Calculated properties

With r2SCANh, we obtain for β-cristobalite SiO2 (I-42d) a calculated band gap of 7.30 eV. Experiment gives SiO2 (amorphous, fused silica) a band gap of 9.0 eV (298 K).
Calculations on Cu4Mg2CaSr (P4/mmm) ((1,1) superlattice) with revTPSS yield a calculated band gap of 0.00 eV.
With DFT-HSE06, we obtain for Eu2HFCl2 (P21/m) (2 + 2 superlattice) a calculated band gap of 2.54 eV.
Calculations on SiC (Cmmm) with DFT (LDA) yield a calculated band gap of 0.00 eV. Experiment gives SiC (4H, P63mc) a band gap of 3.3 eV (approximate).
With DFT-HSE06, we obtain for Zn2SeS (P-4m2) ((3,3) superlattice) a calculated band gap of 2.64 eV.
Calculations on CrB-type YSi with optB86b-vdW yield a calculated band gap of 0.00 eV. When it is measured, the band gap is 0 eV (metallic, no gap).
With DFT-r2SCAN, we obtain for Ga2SbAs (P3m1) (2 + 2 superlattice) a calculated band gap of 0.00 eV. Experiment gives GaAs0.5Sb0.5 (alloy, F-43m) a band gap of 0.81 eV.
Calculations on CdAgScP2 (P3m1) with BEEF-vdW yield a calculated band gap of 0.52 eV.
Calculations on PdIrLaSb2 (P4/nmm) with DFT-HSE06 yield a calculated band gap of 0.00 eV.
Calculations on TiZrK2O6 (P2/m) ((2,2) superlattice) with DFT-HSE06 yield a calculated band gap of 3.15 eV.
With MS-B86bl, we obtain for a free-standing 2D crystal of Ni3GeTe2 (two monolayers in the same orientation, tellurium above germanium) a calculated band gap of 0.00 eV.
Calculations on galena (PbS) with DFT-HSE06 yield a calculated band gap of 0.88 eV. When PbS (Fm-3m) is measured, the band gap is 0.4 eV (bulk).
With LDA+U, we obtain for ZnYAsO (P4/nmm) a calculated band gap of 1.20 eV. Experiment gives it a band gap of 1.9 eV (optical).
With vdW-DF2, we obtain for ScLiS2 (P3m1) a calculated band gap of 1.56 eV.
Calculations on MgSiO3 post-perovskite (Cmcm) with PBEsol0 yield a calculated band gap of 7.73 eV. Experiment gives MgSiO3 (enstatite, Pbca) a band gap of 8.8 eV (300 K, normal-incidence specular reflectance).
Calculations on 1T-NbS2 (P-3m1) with rev-vdW-DF2 yield a calculated band gap of 0.00 eV. Measurements on NbS2 (P63/mmc) find a band gap of 0 eV (a metal, no gap).
With DFT-HSE06, we obtain for CsSbTe2 (R3m) a calculated band gap of 1.10 eV.
With CAM-B3LYP, we obtain for Ga2ZnSe2S2 (Cmm2) ((1,1) superlattice) a calculated band gap of 4.87 eV.
With DFT-r2SCAN, we obtain for SnInCu6 (P-3m1) ((2,2) superlattice) a calculated band gap of 0.00 eV.
Calculations on NiPt2Zr3 (P21/m) with r2SCAN-L yield a calculated band gap of 0.00 eV.
With DFT-PBEsol, we obtain for AgYGe (P63/mmc) a calculated band gap of 0.00 eV.
With BEEF-vdW, we obtain for tetragonal ZrO2 a calculated band gap of 4.08 eV. When it is measured, the band gap is 5.8 eV (tetragonal).
With OFR2, we obtain for AuNi2 (P-3m1) a calculated band gap of 0.00 eV.
Calculations on RhNiTa2 (P2/m) ((2,2) superlattice) with DFT-r2SCAN yield a calculated band gap of 0.00 eV.
With SOGGA, we obtain for Cr4Mn6AlIn (P4/mmm) (1 + 1 superlattice) a calculated band gap of 0.00 eV.
With DFT-r2SCAN, we obtain for InScTeSe (Pm) ((2,2) superlattice) a calculated band gap of 0.57 eV.
Calculations on PbFCl-type LaSeF with TPSSh yield a calculated band gap of 1.74 eV. As measured, it has a band gap of 2.3 eV (powder, diffuse reflectance).
With DFT-PBEsol, we obtain for Hg2Ge2SeS (Pmm2) ((1,1) superlattice) a calculated band gap of 0.00 eV.
Calculations on Ti2SrBaO6 (Pmm2) ((1,1) superlattice) with B3LYP yield a calculated band gap of 3.77 eV. Experiment gives Ba0.5Sr0.5TiO3 (alloy, Pm-3m) an optical gap of 3.05 eV (film, spin-coated at 5500 rpm on Si, annealed at 850 C, Tauc plot from reflectance).
Calculations on YCaSeS (P4mm) ((4,4) superlattice) with DFT-PBEsol yield a calculated band gap of 0.00 eV.
Calculations on AuKCl4 (C2/c) with DFT-HSE06 yield a calculated band gap of 3.32 eV.
With DFT (LDA), we obtain for CuAuCs2TeSe (Cm) ((1,1) superlattice) a calculated band gap of 1.58 eV.